At the MS2 level, alpha′-Ag3In (space group Pm-3m) shows a density of states within about 0.2 eV of the Fermi level of 0.286 states/eV per atom and a mean Fermi velocity of 12.52 10⁵ m/s.

According to RS-DDH, Cs5K3S2Se2 (space group Cm) has a calculated band gap of 3.81 eV.

At the PET-OMat-S (machine-learned potential) level, Hg2GeSiAs4 (space group I-4) shows a volume of 25.9 Å³ per atom.

At the HISS level, LiMgPdSn-type MnCoNiAl (remark: without LO-TO splitting) shows a highest zone-center phonon of 315 cm⁻¹.

According to HSE06, La3O2S (space group P-3m1) (in the La3N2S lattice) has a density of states within about 0.2 eV of the Fermi level of 0.358 states/eV per atom.

At the LDA level, SrGe2S3 (space group P-3m1) shows a volume of 21.3 Å³ per atom.

According to PBEsol, diamond cubic tin (biaxially strained by +4.5% in the (001) plane) has a density of states within about 0.2 eV of the Fermi level of 0.118 states/eV per atom, an energy relative to the unstrained cell of 23.32 meV/atom and a mean in-plane stress, positive in tension of 2.283 GPa.

At the HSE12s level, barium phosphide (Ba2P) (space group Pnnm) shows a shear modulus (Hill average) of 10.18 GPa, a Young's modulus (Hill average) of 26.83 GPa, a Poisson's ratio (Hill average) of 0.318, a longitudinal speed of sound in a polycrystal of 3.227 km/s, a transverse speed of sound in a polycrystal of 1.667 km/s and an elastic Debye temperature of 154.9 K.

At the PBEsol level, L12 FeCu3 (remark: not the ground state) shows a volume of 11.5 Å³ per atom.

According to LDA, rutile tin dioxide has a lowest optical phonon at the zone centre (negative if imaginary) of 105.0 cm⁻¹.

At the r2SCAN level, the Hf-Pt-Au compound HfPt2Au (space group I4/mmm) ((001) in-plane biaxial strain of +1%, no out-of-plane cell relaxation) (remark: without LO-TO splitting) shows a highest zone-center phonon of 140 cm⁻¹.

According to PBEsol, the Ta-Cr-Mn compound TaCr2Mn (space group F-43m) (biaxially strained by +2.4% in the (111) plane) has a density of states within about 0.2 eV of the Fermi level of 0.679 states/eV per atom, a mean Fermi velocity of 2.313 10⁵ m/s, an energy relative to the unstrained cell of 15.30 meV/atom and a mean in-plane stress, positive in tension of 8.021 GPa.

According to LDA, rubidium potassium sodium arsenide (RbKNaAs) (space group P63mc) has a shear modulus (Hill average) of 11.42 GPa, a Young's modulus (Hill average) of 28.69 GPa, an elastic constant C11 of 38.41 GPa, an elastic constant C12 of 12.56 GPa and an elastic constant C13 of 11.08 GPa.

According to PBEsol, calcium sulfate (CaSO4) (space group Cmcm) has a volume of 13.8 Å³ per atom. When it is measured, the volume is 12.73 Å³/atom (diffraction).

According to r2SCAN, Pb5S2Se3 (space group Immm) (remark: doubtful) has an electron effective mass of 0.16 electron masses.

According to PBEsol, the W-Mo-Pt compound WMoPt4 (space group P4/mmm) ([001] axis strained uniaxially by +2.4%) (remark: without LO-TO splitting) has a highest zone-center phonon of 230 cm⁻¹.

According to r2SCAN, lithium barium titanium oxide (Li2BaTiO4) (space group I-42m) ([001] axis strained uniaxially by +0.75%) has a lattice constant a of 5.430 Å, a lattice constant c of 7.239 Å, a density of 4.094 g/cm³, a mean distance to the nearest neighbour of 1.994 Å, a shortest distance from O to its first shell of neighbours of 1.827 Å and a longest distance from O to its first shell of neighbours of 1.827 Å.

According to r2SCAN+rVV10, silicon phosphide (SiP) (space group R-3m) (biaxially strained by +1% in the (0001) plane) has a calculated band gap of 0.60 eV. In experiments on unstrained SiP (Cmc21), the band gap is 1.71 eV.

According to HSE06+D3(BJ), Cu2Bi2O2SSe (space group P4mm) has a calculated band gap of 1.41 eV. In experiments on BiCuOS0.5Se0.5 (alloy, P4/nmm), the band gap is 0.89 eV (infrared diffuse reflectance).

According to r2SCAN, Rb2HfIBr5 (space group I4mm) (+2.25% [110]/[001] shear strain) has a mean distance to the nearest neighbour of 2.907 Å, a shortest distance from I to its first shell of neighbours of 2.872 Å and a longest distance from I to its first shell of neighbours of 2.872 Å.

According to LDA+U, cadmium manganese sulfide (Cd2MnS3) (space group P63mc) (biaxially strained by +3% in the (11-20) plane) (remark: not the ground state) has a largest spin moment on one atom of 4.547 μB.

According to PBEsol, Be2Ge2P3Sb (space group C2) has a volume of 18.9 Å³ per atom.

At the TASK level, magnesium zinc cadmium sulfide (Mg4ZnCdS6) (space group C2/m) (at p = 20 GPa) shows a calculated band gap of 3.30 eV.

According to RPA@PBEsol, MnRh2Si (space group Fm-3m) (remark: doubtful: it includes the strain energy of another functional's geometry) has a formation energy of -0.65 eV per atom.

At the r2SCAN level, the Zr-Ti-Pd compound ZrTi2Pd (space group P4/mmm) shows a density of states within about 0.2 eV of the Fermi level of 0.961 states/eV per atom, a mean Fermi velocity of 2.863 10⁵ m/s, a Drude plasma energy (mean over directions) of 3.842 eV, a Drude plasma energy (in the basal plane) of 4.185 eV, a Drude plasma energy (along c) of 3.043 eV and a resistivity times mean free path, ρλ (mean over directions) of 11.61 10⁻¹⁶ Ω m².

According to PBEsol, potassium indium bromide (K3InBr4) (space group I4/mmm) ((001) in-plane biaxial strain of +3.6%, no out-of-plane cell relaxation) (remark: without LO-TO splitting) has a highest zone-center phonon of 118 cm⁻¹.

At the r2SCAN level, Ca4GeTe5 (space group I4/mmm) (remark: doubtful) shows a mean electronic relative permittivity of 10.92 and a long-wavelength refractive index (mean over directions) of 3.305.

At the PET-OMat-S+D3(BJ) (machine-learned potential) level, beryllium magnesium tin arsenide (BeMgSn2As4) (space group I-4) shows a formation energy of -0.18 eV per atom.

According to PBEsol, Sr3Zn3BiAs2H3 (space group R3) has a volume of 19.2 Å³ per atom.

According to HSE06, RbCd2BO3BrCl (space group R3) (remark: without LO-TO splitting) has a highest zone-center phonon of 1257 cm⁻¹.

According to HSE06, TlHGeF6 (space group P1) (in the TlHSnF6 lattice) has a calculated smallest direct gap of 6.536 eV.

At the PBEsol level, lead iron sulfide (PbFe2S4) (space group I4/m) shows a magnetic moment of 0.00 μB per atom.